According to DD-PBE0, Mg2SeS (P-4m2) has a computed band gap of 4.33 eV. According to HSEsol, the (001) ScSbTe surface (Pnma) (14.5 Å film) has a computed band gap of 0.57 eV. According to DSH, Cu2Al4AsPSe4 (C222) has a computed band gap of 2.33 eV. According to HSE06, Hf3P (Cmcm) has a computed band gap of 0.00 eV. At the r2SCAN+SOC level, MgTi2Nb (P4/mmm) shows a computed band gap of 0.00 eV. At the PBEsol level, Y2Cu2Ga (C2/c) shows a computed band gap of 0.00 eV. At the evGW0@PBEsol level, LaTlSeTe (R3m) shows a computed band gap of 1.98 eV. According to HISS, the (110) Ta3Nb4Rh surface (P4/mmm) (11.5 Å film) has a computed band gap of 0.00 eV. At the HSE06 level, Al4NPAs2 (I-42m) shows a computed band gap of 1.29 eV. According to HISS, the (001) facet of KMnO4 (potassium manganate(VII)) (Pnma) (3.7 Å film) has a computed band gap of 4.26 eV. At the optB88-vdW level, CaIn2SnBi2 (Pmc21) shows a computed band gap of 0.00 eV. At the LAK level, MoNi2Si3 (Pmc21) shows a computed band gap of 0.00 eV. In experiments on bulk SnBr2 (Pnma), the band gap is 3.4 eV (powder, 300 K, diffuse reflectance). At the LDA level, a two-dimensional crystal of SnBr2 (stannous bromide) (P-3m1) (1 layer) shows a computed band gap of 2.07 eV. According to HSE06, the (010) Ta3W2Mo2 surface (P-1) (6.0 Å film) has a computed band gap of 0.00 eV. According to HSE06, the (100) SrIr2Si2 surface (P4/nmm) (4.1 Å film) has a computed band gap of 0.00 eV. According to r²SCAN, In3AlSb4 (Fmm2) has a computed band gap of 0.50 eV. At the HSE06 level, a (001) film of MnO2 (about 10 Å thick, with S for the outermost O) (remark: doubtful) shows a computed band gap of 0.92 eV. According to LDA, the (010) TiGa2F8 surface (C2/m) (3.4 Å film) has a computed band gap of 1.33 eV. At the HSE06 level, HgZnSSe (P2221) shows a computed band gap of 1.14 eV. At the HSE06 level, Cs2Hg3Ge2S8 (P-1) shows a computed band gap of 2.95 eV. According to HSE06, CaMgAgInSe4 (I-4) has a computed band gap of 2.31 eV. According to HSE06, HfTiMo2N2 (Imma) has a computed band gap of 0.00 eV. Experimentally, RhGe4 (P3121) has a band gap of 0 eV (hexagonal, a metal, no gap). At the HISS level, RhGe4 (P3121) shows a computed band gap of 0.00 eV. According to HSEsol, the (010) V2Ti2O7 surface (P-1) (5.0 Å film) has a computed band gap of 2.65 eV. Experimentally, bulk ZnTe (F-43m) has a band gap of 2.26 eV (298 K). According to HSE06, the (100) facet of ZnTe (zinc telluride) (Pmmn) (8.6 Å film) has a computed band gap of 2.65 eV. At the HSE06 level, the (11-20) Hf3Co2NiSi3 surface (P3m1) (3.9 Å film) shows a computed band gap of 0.00 eV. At the HSE06+D3(BJ) level, a sheet of NbF4 (I4/mmm) (2 layers) shows a computed band gap of 0.00 eV. At the r2SCAN+D3(BJ) level, CdHgZnTe3 (P3m1) shows a computed band gap of 0.53 eV. According to HSE12s, the (100) Ag4ZnIn2 surface (C2/m) (11.9 Å film) has a computed band gap of 0.00 eV. At the HISS level, La4PtNi2Pd (Pmm2) shows a computed band gap of 0.00 eV. According to r²SCAN, the (110) TiNbVIr surface (F-43m) (13.1 Å film) has a computed band gap of 0.00 eV. According to HSE06, the (010) Ag2CdGeSe3Te surface (Cm) (8.4 Å film) has a computed band gap of 1.86 eV.